First-principles data

FePt2Pd6 (C2/m), +1.5% shear strain between [001] and [010]
functional: HSE06 hybrid DFT
density of states within about 0.2 eV of the Fermi energy: 0.483 states/eV per atom
spin polarization near the Fermi level: -49.97 %
largest atomic spin magnetic moment: 3.827 Bohr magnetons

Ba2Pt2Pd2P3 (I-4m2, no. 119)
functional: r2SCAN meta-GGA
density of states within about 0.2 eV of the Fermi energy: 0.385 states/eV per atom

Sc2HfIn (P4/mmm, no. 123)
functional: DFT-LDA
density of states within about 0.2 eV of the Fermi energy: 0.945 states/eV per atom
average Fermi velocity: 3.054 10⁵ m/s

Sc3Te2Se2 (C2/m, no. 12)
functional: DFT (PBEsol)
density of states within about 0.2 eV of the Fermi energy: 0.322 states/eV per atom
Voigt–Reuss–Hill shear modulus: 36.37 GPa
polycrystalline Young's modulus (Hill): 89.56 GPa
ν_VRH: 0.231
longitudinal sound speed in the polycrystalline material: 4.398 km/s
shear sound speed (polycrystalline): 2.601 km/s

Ru6PtNi2 (P-3m1), at 3 GPa
functional: DFT-LDA
density of states within about 0.2 eV of the Fermi energy: 1.270 states/eV per atom

NpAl3 (Pm-3m, no. 221), uniaxial ε_[110] = +4.5%, ε_⊥ = 0
functional: DFT (PBEsol)
remark: not the ground state
density of states within about 0.2 eV of the Fermi energy: 1.975 states/eV per atom
average Fermi velocity: 1.222 10⁵ m/s
spin polarization near the Fermi level: 72.09 %
largest atomic spin magnetic moment: 3.368 Bohr magnetons
strain-induced change in total energy: 18.95 meV/atom
tension-positive uniaxial stress: 6.538 GPa
expt.: unstrained NpAl3 (AuCu3 type, Pm-3m): ordered moment = 1.2 μB (for Np, neutron diffraction or Mössbauer)

Y3ScGeBiSe2 (Pm, no. 6)
functional: DFT (PBEsol)
density of states within about 0.2 eV of the Fermi energy: 0.284 states/eV per atom

YGe2 (I41/amd), +1% biaxial strain in the (001) plane
functional: DFT-LDA
density of states within about 0.2 eV of the Fermi energy: 0.315 states/eV per atom
strain-induced change in total energy: 1.996 meV/atom
mean in-plane stress (negative in compression): 1.584 GPa

CrMnPt6 (P4/mmm, no. 123)
functional: PBEsol+SOC
density of states within about 0.2 eV of the Fermi energy: 1.133 states/eV per atom
largest atomic spin magnetic moment: 3.734 Bohr magnetons
largest single-atom μ_orb (magnitude): 0.176 Bohr magnetons

Co2ZrSi2 (I4/mmm)
functional: r2SCAN+SOC
density of states within about 0.2 eV of the Fermi energy: 0.441 states/eV per atom

Fe3Co3Pd2 (P4mm, no. 99)
functional: SCAN+rVV10
density of states within about 0.2 eV of the Fermi energy: 0.458 states/eV per atom
spin polarization near the Fermi level: -44.33 %
largest atomic spin magnetic moment: 3.134 Bohr magnetons

D019 Fe3Ge, (0001) in-plane biaxial strain of -2.4%
functional: MS2
density of states within about 0.2 eV of the Fermi energy: 0.477 states/eV per atom
spin polarization near the Fermi level: -15.42 %
largest atomic spin magnetic moment: 2.206 Bohr magnetons
strain-induced change in total energy: 19.40 meV/atom
mean in-plane stress (negative in compression): -12.05 GPa
expt.: unstrained Fe3Ge (hexagonal kagome, Mn3Sn type, P63/mmc): ordered moment = 2 μB (for Fe)

Ir7Hg (Fm-3m, no. 225), (111) in-plane biaxial strain of -1.5%
functional: DFT (PBEsol)
density of states within about 0.2 eV of the Fermi energy: 1.016 states/eV per atom
strain-induced change in total energy: 14.67 meV/atom
mean in-plane stress (negative in compression): -11.03 GPa

Mg2Ni3Si Laves phase, under uniaxial strain of -1% in the [0001] direction
functional: vdW-DF-C09
density of states within about 0.2 eV of the Fermi energy: 0.379 states/eV per atom

FeI4 (I-42m, no. 121)
functional: r2SCAN+rVV10
density of states within about 0.2 eV of the Fermi energy: 0.783 states/eV per atom
spin polarization near the Fermi level: 78.61 %
largest atomic spin magnetic moment: 3.554 Bohr magnetons

ordered Ge0.25Sn0.75 (Pmmn, no. 59)
functional: rev-vdW-DF2
density of states within about 0.2 eV of the Fermi energy: 0.074 states/eV per atom

Mg4ZrAg5 (P4/mmm, no. 123), (110) in-plane biaxial strain of -1%
functional: DFT-LDA
density of states within about 0.2 eV of the Fermi energy: 0.479 states/eV per atom

Ti2V3Cu (R-3m, no. 166)
functional: HSE06 hybrid DFT
density of states within about 0.2 eV of the Fermi energy: 0.825 states/eV per atom
Voigt–Reuss–Hill shear modulus: 70.81 GPa
polycrystalline Young's modulus (Hill): 186.2 GPa
c11: 249.6 GPa
c12: 138.3 GPa
c13: 104.8 GPa

Sr2NbO4 (I4/mmm, no. 139)
functional: HSE06 hybrid DFT
density of states within about 0.2 eV of the Fermi energy: 0.364 states/eV per atom

HfZrTiTe6 (Cm, no. 8), under uniaxial strain of +1% in the [010] direction
functional: r2SCAN+D3(BJ)
density of states within about 0.2 eV of the Fermi energy: 0.281 states/eV per atom
strain-induced change in total energy: 0.595 meV/atom
tension-positive uniaxial stress: 0.699 GPa

Cu3AuAg6 (C2, no. 5)
functional: mBEEF
density of states within about 0.2 eV of the Fermi energy: 0.260 states/eV per atom

Nb2TaSiGe5 (C2, no. 5), (001) in-plane biaxial strain of +1.2%
functional: r2SCAN meta-GGA
density of states within about 0.2 eV of the Fermi energy: 0.355 states/eV per atom
strain-induced change in total energy: 4.886 meV/atom
mean in-plane stress (negative in compression): 4.029 GPa

HfZrSnTe6 (P3m1, no. 156), (11-20) in-plane biaxial strain of +1.6%
functional: HSE06 hybrid DFT
density of states within about 0.2 eV of the Fermi energy: 0.105 states/eV per atom

NiCo4Ge2 (R-3m, no. 166), (0001) in-plane biaxial strain of +0.75%
functional: HSE06 hybrid DFT
density of states within about 0.2 eV of the Fermi energy: 0.446 states/eV per atom
spin polarization near the Fermi level: -47.32 %
largest atomic spin magnetic moment: 1.610 Bohr magnetons

La2Co2Pb (R-3m, no. 166), lattice fixed to that of La2Co2Ge
functional: DFT (PBEsol)
density of states within about 0.2 eV of the Fermi energy: 0.906 states/eV per atom

ZrV2C (Cmcm, no. 63), (010) biaxial strain, ε_∥ = +2.4%, ε_⊥ = 0
functional: DFT (PBEsol)
density of states within about 0.2 eV of the Fermi energy: 0.776 states/eV per atom
strain-induced change in total energy: 21.89 meV/atom
mean in-plane stress (negative in compression): 11.21 GPa

CaCo2Ge2 (I4/mmm, no. 139)
functional: HSE06 hybrid DFT
density of states within about 0.2 eV of the Fermi energy: 0.222 states/eV per atom

Au2CuSb4 (R-3m, no. 166)
functional: AM05
density of states within about 0.2 eV of the Fermi energy: 0.428 states/eV per atom

Ta2Mn3Al (P4/mmm, no. 123)
functional: DFT (PBEsol)
density of states within about 0.2 eV of the Fermi energy: 0.910 states/eV per atom
spin polarization near the Fermi level: -77.22 %
largest atomic spin magnetic moment: 0.876 Bohr magnetons

AuCu3-type PuAl3
functional: HSE06 hybrid DFT
remark: not the ground state
density of states within about 0.2 eV of the Fermi energy: 0.931 states/eV per atom
spin polarization near the Fermi level: 59.87 %
largest atomic spin magnetic moment: 4.838 Bohr magnetons

TiNiCu2 (P21/m, no. 11), (001) in-plane biaxial strain of +1%
functional: DFT (PBEsol)
density of states within about 0.2 eV of the Fermi energy: 0.679 states/eV per atom
strain-induced change in total energy: 2.120 meV/atom
mean in-plane stress (negative in compression): 2.779 GPa

Hf5Os4Co (P4/mmm, no. 123), (001) in-plane biaxial strain of -1.5%
functional: HSEsol
remark: doubtful
density of states within about 0.2 eV of the Fermi energy: 0.222 states/eV per atom